B2NP in R3m, rhombohedral, under biaxial strain of -2% in the (0001) plane by DFT-PBE -> volume 8.6 Å³/atom
alpha-WO3 in P4/nmm, tetragonal, +2% uniaxial strain parallel to [110] by PET-MAD-S 1.6 (machine-learned potential) -> volume 14.1 Å³/atom; vs observed: unstrained WO3 (P4/nmm): volume 13.83 Å³/atom (diffraction)
MnCoNi6 in Pmm2, orthorhombic, +1.5% uniaxial strain parallel to [001] by PET-OMat-S (machine-learned potential) -> volume 11.1 Å³/atom
Ga5PAs4 in Cm by MACE-MPA-0 (machine-learned potential) -> volume 23.0 Å³/atom
Ni in I4/mmm, tetragonal, at a pressure of 4 GPa by EAM (force field) -> volume 10.6 Å³/atom; vs observed: Ni (Fm-3m) at ambient pressure: volume 10.94 Å³/atom (diffraction)
NbSiCSn in P3m1 by rVV10 -> volume 17.2 Å³/atom
HCdOBr in P6_3mc, hexagonal by SCAN -> volume 16.3 Å³/atom
Cu2AlGaO4 in P-3m1, trigonal by DFT-PBE -> volume 10.8 Å³/atom